Computed values

Task: estimate the DFT-PBE result for PbTi2ZrO6 (space group P4/mmm).
Answer: DOS near E$_F$ (about ±0.2 eV) 0.629 states/eV per atom, near-E$_F$ spin polarization 40.26 % and largest atomic spin magnetic moment 0.327 μ_B

Task: estimate the HSEsol result for a sheet of S2 W1.
Answer: ionization potential (IP) 6.18 eV

Q: What does GLLB-SC give for ordered Hf$_{0.25}$Ti$_{0.75}$O$_2$ (space group Cm) (-2.25% biaxial strain in the (001) plane)?
A: The calculated VBM–CBM gap is 4.50 eV.

Q: What does PBE+U give for Bi1 Ni1 O3 (space group P$\bar{1}$)?
A: The largest atomic spin magnetic moment is 1.760 μ_B.
Experiment gives it an ordered moment of 1.76 μB (for Ni, 5 K, neutron powder diffraction).